Simulation summary

Within HSE06 hybrid DFT, orthorhombic SrAgZn2In(010) surface in Imm2 (thickness t = 8.7 Å) is found to have a theoretical energy gap of 0.00 eV. A neutral Rb vacancy in Rb2NiF5 in P4/mmm (32-atom cell) was studied in DFT (PBEsol) (remark: doubtful: the k-mesh, or the interpolation on it, may be too coarse), where its spin polarisation near the Fermi level equals -7.35 %, its total magnetization of the cell equals 0.358 Bohr magnetons and its largest single-site spin moment (m_max) equals 0.075 Bohr magnetons. Within DFT (PBEsol), RhCo3Ni2 in P3m1 is found to have an elastic stiffness coefficient c13 of 139.6 GPa, an elastic stiffness coefficient c33 of 438.7 GPa, an elastic stiffness coefficient c44 of 89.74 GPa, a largest single-site spin moment (m_max) of 1.756 Bohr magnetons, a Poisson's ratio from the Hill-averaged bulk and shear moduli of 0.302 and an aggregate compressional wave velocity V_P of 6.264 km/s. Within WC, monoclinic Ca3Pt4Ga2(010) surface in C2/m (thickness t = 4.2 Å) is found to have a theoretical energy gap of 0.00 eV. tetragonal Mo2VO6 in P4_2/mnm was studied in AM05, where its average DOS within approximately ±0.4 eV of the Fermi level equals 0.519 states/eV per atom, its spin polarisation near the Fermi level equals 32.21 % and its largest single-site spin moment (m_max) equals 0.963 Bohr magnetons. Within r2SCAN meta-GGA, a neutral native palladium interstitial in trigonal Pd2AuSe3 in P-3m1 (pure-element reservoirs, 36-atom supercell) is found to have a formation energy E_f of -0.16 eV. Ta substituting for W in Mg3WO6 in P21/c (1 in 4) was studied in HSE06 hybrid DFT, where its theoretical widest band gap in the vicinity of the Fermi level equals 3.967 eV, its theoretical HOMO-LUMO gap equals 0.239 eV, its total magnetization of the cell equals 1 Bohr magnetons and its largest single-site spin moment (m_max) equals 0.261 Bohr magnetons. Within PBEsol+D3(BJ), orthorhombic K2SiAs2 in Ibam is found to have a mean atomic volume of 27.3 Å³ per atom. Within DFT (PBEsol), zinc at the germanium position in tetragonal HfTaGe in I4/mmm (1 in every 10 substituted) is found to have a ΔE_sub of 1.79 eV. Within r2SCAN meta-GGA, monoclinic CdHgZnS3 in P2_1 is found to have a length of lattice vector a of 7.011 angstrom, a lattice parameter b of 6.601 angstrom and a lattice constant c of 7.014 angstrom. Within r2SCAN meta-GGA, a neutral vacant cadmium site (next to 2 Se and 2 Te) in orthorhombic Cd8SSe2Te5 in Pmm2 (32 atoms/cell) is found to have a mean outward NN displacement Δr around the defect of -0.256 angstrom and a maximum host-atom displacement of 0.418 angstrom. zinc-blende InSb in F-43m was studied in MACE-MPA-0 (machine-learned potential), where its Voigt–Reuss–Hill shear modulus equals 16.91 GPa, its Hill Young's modulus E_H equals 44.48 GPa, its elastic stiffness coefficient c11 equals 52.42 GPa, its elastic stiffness coefficient c12 equals 34.06 GPa, its elastic stiffness coefficient c44 equals 25.43 GPa and its Poisson's ratio from the Hill-averaged bulk and shear moduli equals 0.316. Experimentally, it has a shear modulus of 22.1 GPa (isotropic average of measured elastic constants), a Young's modulus of 61.9 GPa (zincblende, isotropic polycrystal average), a C11 of 66 GPa (zincblende), a C12 of 36.45 GPa (zincblende), a C44 of 30.2 GPa (cubic ZnS structure) and a Poisson's ratio of 0.27 (sphalerite). Hf4Co7Si6 in Im-3m was studied in r2SCAN meta-GGA, where its average DOS within approximately ±0.4 eV of the Fermi level equals 0.487 states/eV per atom. Within PBEsol+SOC, orthorhombic GdPd2Si2 in Fmmm is found to have an average DOS within approximately ±0.4 eV of the Fermi level of 0.609 states/eV per atom, a largest single-site spin moment (m_max) of 6.759 Bohr magnetons and a largest magnitude of the atomic orbital moment μ_L of 0.050 Bohr magnetons. Within r2SCAN meta-GGA, trigonal TlCdCrCl6 in P312 is found to have a largest single-site spin moment (m_max) of 2.828 Bohr magnetons. tetragonal CdIn2GeN4 in I-42m was studied in HSE06 hybrid DFT, where its effective mass of electrons equals 0.11 m0. Within DFT (PBEsol), a neutral vacant oxygen site (site 2 of 2) in monoclinic RbC3O3 in C2/m (28 atoms/cell) is found to have a theoretical widest band gap in the vicinity of the Fermi level of 2.565 eV and a theoretical HOMO-LUMO gap of 0.421 eV. Within rev-vdW-DF2, trigonal HfPdIn in P31m is found to have an average DOS within approximately ±0.4 eV of the Fermi level of 0.469 states/eV per atom. Hf6In2N in P-3m1 was studied in PET-OMat-S (machine-learned potential), where its mean atomic volume equals 19.6 Å³ per atom. hexagonal Mg3Y3IrZn2 in P-62m was studied in PET-MAD-S 1.6 (machine-learned potential), where its mean atomic volume equals 22.0 Å³ per atom. Cadmium at the palladium position in cubic V2Pd in Fd-3m (1 in every 8 substituted) was studied in r2SCAN meta-GGA, where its average DOS within approximately ±0.4 eV of the Fermi level equals 0.893 states/eV per atom. trigonal SrTa2O6(11-20) surface in P-31m (thickness t = 10.6 Å) was studied in DFT (PBEsol), where its γ_surf equals 0.93 J m⁻². Within DFT (PBEsol), Te substituting for In in YInO3 in P63cm (1 in 6) (remark: doubtful) is found to have a total magnetization of the cell of 0.500 Bohr magnetons and a largest single-site spin moment (m_max) of 0.077 Bohr magnetons. tetragonal Zr4NbC4 in I4/m was studied in DFT (PBEsol), where its lowest zone-centre optic mode frequency (negative when imaginary) equals 176.7 cm^-1. Ba2AlSnAs in P21/m was studied in DFT (PBEsol), where its mean atomic volume equals 35.0 Å³ per atom. A neutral Ir-on-Ga antisite in Sc3Ir2Ga3 in P31m (24-atom cell, from the pure elements) was studied in DFT (PBEsol), where its formation energy E_f equals 0.37 eV. orthorhombic LaAu3Al3(010) surface in Pmmn (thickness t = 10.6 Å) was studied in HSE12 (remark: doubtful: it includes the strain energy of another functional's geometry), where its γ_surf equals 1.38 J m⁻². Within r²SCAN+D3(BJ), cadmium at the boron position in tetragonal NaBTiO4 in I-4 (1 in every 5 substituted) is found to have a theoretical widest band gap in the vicinity of the Fermi level of 4.454 eV and a theoretical HOMO-LUMO gap of 0.000 eV. CaCl2-type PtO2(001) surface (thickness t = 4.7 Å) was studied in TASK, where its workfunction equals 5.16 eV. Within HSE06 hybrid DFT, orthorhombic CsPbI3(110) surface in Cmcm (thickness t = 9.0 Å) is found to have an electron affinity χ of 2.84 eV. Within r2SCAN meta-GGA, Pt5PdCo6 in Immm is found to have a spin polarisation near the Fermi level of -63.16 % and a largest single-site spin moment (m_max) of 2.184 Bohr magnetons. A neutral boron interstitial defect in tetragonal TiMo2Al2 in P4/mbm (pure-element reservoirs, 30-atom supercell) was studied in r²SCAN-L (remark: doubtful: it includes the strain energy of another functional's geometry), where its formation energy E_f equals 0.29 eV.